In the lab, unstrained Mn2CoGe (F-43m) shows a saturation moment per atom of 0.7475 μB (polycrystal, 5 K, SQUID). Within rSCAN, Mn2CoGe (F-43m) (-2% biaxial strain in the (001) plane) (remark: doubtful: the run may have ended in a false, metastable or unconverged electronic or spin state) is found to have a net magnetic moment of 2.21 μB per atom.
ScHf3Zr (Cm) was studied in PBEsol, where its longitudinal speed of sound in a polycrystal equals 3.812 km/s, its transverse speed of sound in a polycrystal equals 2.007 km/s and its elastic Debye temperature equals 239.0 K.
Within HSE06, hexagonal TaV₂C₃ (P6̄m2) (remark: doubtful: it includes the strain energy of another functional's geometry) is found to have a formation energy of -0.20 eV per atom.
monoclinic PtSnSeS₂ (C2/m) was studied in LDA (remark: doubtful: it includes the strain energy of another functional's geometry), where its formation energy equals -0.36 eV per atom.
Within r2SCAN, orthorhombic Ca₄RuIrRh₂N₄ (Fmmm) is found to have a density of states within about 0.4 eV of the Fermi level of 0.430 states/eV per atom, a highest zone-centre vibration of the computed cell of 796.3 cm⁻¹ and an energy of mixing from Ca2IrRhN2 and Ca2RuRhN2 in the Pmmm structure of -0.600 meV/atom.
Within HSE06, tetragonal AgCu (P4/mmm) is found to have an elastic Debye temperature of 264.5 K.
Within HSE06, MgLuZn (P-62m) (remark: without LO-TO splitting) is found to have a highest zone-center phonon frequency of 252 cm⁻¹.
Within PET-OMat-S+D3(BJ) (machine-learned potential), rhombohedral Ca₂PtSe (R3̄m) is found to have a formation energy of -1.31 eV per atom.
cubic K₂AgRhF₆ (Fm3̄m) was studied in r2SCAN+D3(BJ), where its highest zone-centre vibration of the computed cell equals 533.4 cm⁻¹.
tetragonal CaCo₂Si₂ (I4/mmm) (+1.2% biaxial strain in the (001) plane) was studied in PBEsol, where its volume equals 14.7 Å³ per atom.
Within r2SCAN, tetragonal WPdNi₂ (I4̄m2) is found to have a volume of 12.7 Å³ per atom.
monoclinic LiCdGaTe₃ (Cm) was studied in r2SCAN, where its volume equals 31.6 Å³ per atom.
orthorhombic FeF₄ (Cmmm) (+1.5% uniaxial strain along [100], other dimensions held) was studied in LDA (remark: not the ground state), where its net magnetic moment equals 0.00 μB per atom.
GaAlN2 (R3m) (-1% uniaxial strain along [11-20]) was studied in HSE06, where its theoretical band gap equals 4.00 eV.
Within TM, orthorhombic TaZr₂CN₂ (Imm2) is found to have a formation energy of -1.40 eV per atom.
Within r2SCAN, CuAuCdGeS3Te (P1) (at 4 GPa) (remark: without LO-TO splitting) is found to have a highest zone-center phonon frequency of 384 cm⁻¹.